According to rev-vdW-DF2, foordite SnNb2O6 has a calculated VBM–CBM gap of 1.9 eV. Experiment gives it an optical gap of 2.33 eV (roughly, with about 2.45 eV in most powders from a flux, at an unstated temperature, by diffuse reflectance).
At the evGW0 level, zinc-blende AlAs (F-43m) (on the r2SCAN structure) shows a calculated VBM–CBM gap of 2.6 eV. As measured, it has a band gap of 2.16 eV (approximate).
According to HSE06 with spin-orbit coupling, Ag8GeS6 (Pna21) (on the r2SCAN structure) has a calculated VBM–CBM gap of 1.5 eV. Experiment gives it a band gap of 1.39 eV (single crystal, photocurrent quantum yield spectra).
At the r2SCAN0 level, OsO4 (osmium oxide) (C2/c, monoclinic) shows a calculated VBM–CBM gap of 6.0 eV.
According to vdW-DF-cx, ZrSe3 (zirconium selenide) (P2_1/m, monoclinic) has a calculated VBM–CBM gap of 0.0 eV. When ZrSe3 (P21/m) is measured, the optical gap is 1.25 eV (ZrSe3 type).
At the QSGW level, HgIn2Te4 (mercury indium telluride) (I-42m, tetragonal) (geometry optimized at the r²SCAN+rVV10 level) shows a calculated VBM–CBM gap of 1.6 eV. Measurements on it find a band gap of 0.9 eV (defect stannite, single crystal, 300 K, direct, E perpendicular to c, electroreflectance).
At the GGA-PBE level, tetragonal perovskite PbTiO3 shows a calculated VBM–CBM gap of 2.0 eV.
At the PBE0 level, MnGeO3 (Pbca) shows a calculated VBM–CBM gap of 3.5 eV.
At the r2SCAN+rVV10, corrected for spin-orbit coupling level, BiSeI (Pnma, orthorhombic) shows a calculated VBM–CBM gap of 1.1 eV. When it is measured, the optical gap is 1.3 eV (light polarised E parallel to c).
At the HISS level, CaZnOS (P63mc) (on the r2SCAN structure) shows a calculated VBM–CBM gap of 4.7 eV. Experiment gives CaZnOS (P63mc) a band gap of 3.7 eV (experimental value quoted from Sambrook et al. 2007).
According to r2SCANh, Na2Ti3O7 (sodium titanium oxide) (P2_1/m, monoclinic) (at the r2SCAN geometry) has a calculated VBM–CBM gap of 4.5 eV. As measured, it has an optical gap of 3.7 eV (pristine, undoped, UV-vis diffuse reflectance).
According to r2SCANh, KCu3S2 (potassium copper sulfide) (C2/m, monoclinic) has a calculated VBM–CBM gap of 1.4 eV. In the lab, it shows a band gap of 1.46 eV (powder, UV-vis absorption).
According to B3LYP, cristobalite-like BPO4 has a calculated VBM–CBM gap of 9.6 eV.
At the B3LYP level, calcite-type FeBO3 (R-3c) shows a calculated VBM–CBM gap of 3.5 eV.
According to HSE, chalcopyrite AgInS2 (I-42d) (on the r2SCAN structure) has a calculated VBM–CBM gap of 1.5 eV. Experiment gives it a band gap of 1.9 eV (chalcopyrite).
According to HSE, AgPd(IO3)3 (P-1, triclinic) (at the r2SCAN geometry) (remark: it relaxed far from the starting structure) has a calculated VBM–CBM gap of 3.3 eV.